Stillinger-Weber (force field) gives Cd2Hg2ZnSe5 in R3m (biaxial ε∥ = +1.2%, (10-10) plane) a frequency of the lowest Γ-point optical mode (negative values denote imaginary frequencies) of 30.04 1/cm.
PET-OMAD-S (machine-learned potential) gives Zn7SeTe6 in R3m a frequency of the lowest Γ-point optical mode (negative values denote imaginary frequencies) of 23.21 1/cm, a Tr(κL)/3 at 300 K of 10.62 W/m-K, a lattice thermal conductivity perpendicular to the c axis at 300 K of 10.72 W/m-K, a c-axis lattice thermal conductivity at 300 K of 10.41 W/m-K and an average κL at 300 K (isotopically pure) of 10.95 W/m-K.
DFT (r2SCAN) predicts that YInSSe in R3m (remark: doubtful) has an average electron effective mass of 0.90 m_0.
DD-RSH-CAM predicts that AuAsO2 in P21/m (biaxial ε∥ = +0.8%, (001) plane) has a calculated band gap of 2.80 eV.
HSE12s predicts that LaYO3 in P21/m has a calculated min. direct gap of 5.893 eV.
HSE06+D3 gives HfZr2S4Se2 in Cm a calculated band gap of 1.54 eV.
DFT (r2SCAN) predicts that Ti4V2CN5 in P3m1 has a V/N of 9.2 Å³ per atom.
WC gives VO in R-3m a calculated band gap of 0.00 eV.
DFT (r2SCAN) gives CsRb2NbSe3Te in Cm (+3% strain along [010], no Poisson relaxation) a frequency of the lowest Γ-point optical mode (negative values denote imaginary frequencies) of 25.29 1/cm.
GFN1-xTB (tight binding) gives Ga3AlNAs3 in Pm (remark: without LO-TO splitting) a maximum zone-center phonon frequency (no LO-TO splitting) of 377 1/cm.
DFT (r2SCAN) gives Tl3IBr2 in Immm a V/N of 39.5 Å³ per atom.
hybrid DFT (HSE06) gives Sr4SbBiO in I4mm (keeping the Ba4SbBiO lattice) a calculated band gap of 1.16 eV.
DFT-PBEsol gives RbKZnO2 in I4mm a static refractive index n(0) averaged over directions of 1.720.
PET-OMAD-S (machine-learned potential) gives Ag2AlBTeSe3 in P1 a K0 of 54 GPa.
DFT (r2SCAN) predicts that ScAuIn in F-43m has a K0 of 92 GPa.
BLYP gives ZrAu2 in I4/mmm a ΔHf of -0.61 eV/atom.
DFT (r2SCAN) gives NbRh2Hg in Fmmm a lattice constant a of 5.864 Å, a lattice constant b of 5.866 Å, a lattice parameter c of 7.412 Å, a ρ_calc of 13.01 g/cm^3, an average nearest-neighbour interatomic distance of 2.781 Å and a mean interatomic distance between mercury and its 12 nearest neighbouring atoms of 2.831 Å.
AM05 predicts that Y2C3N6 in C2/m (biaxial ε∥ = +2.4%, (001) plane) has a calculated band gap of 2.52 eV.
DFT-PBEsol gives chalcostibite CuSbS2 in Pnma (-1% uniaxial strain along [001]) a V/N of 19.9 Å³ per atom. In the lab, unstrained CuSbS2 (Pnma) shows a volume of 20.70 Å³/atom (diffraction).
rVV10 gives AgNCO in Cmcm (biaxial ε∥ = -1%, (100) plane) an E_strain of 0.183 meV per atom and a mean in-plane stress (negative in compression) of -0.184 GPa.
HSE06+D3 predicts that AuBO2 in C2/c has a ρ_calc of 7.422 g/cm^3, an average nearest-neighbour interatomic distance of 1.623 Å, a lattice constant a of 5.952 Å, a lattice constant b of 9.380 Å, a lattice parameter c of 4.087 Å and a lattice parameter β (conventional cell) of 109.9 °.
DFT (r2SCAN) predicts that Na4AuIBrCl in P2/m (-0.8% [001] uniaxial strain) has a calculated min. direct gap of 2.797 eV.
DFT-PBEsol predicts that Ga5Sb2As3 in I-4m2 (remark: without LO-TO splitting) has a maximum zone-center phonon frequency (no LO-TO splitting) of 255 1/cm.
DFT (r2SCAN) predicts that HgInSe in P-6m2 has an average electron effective mass of 0.57 m_0.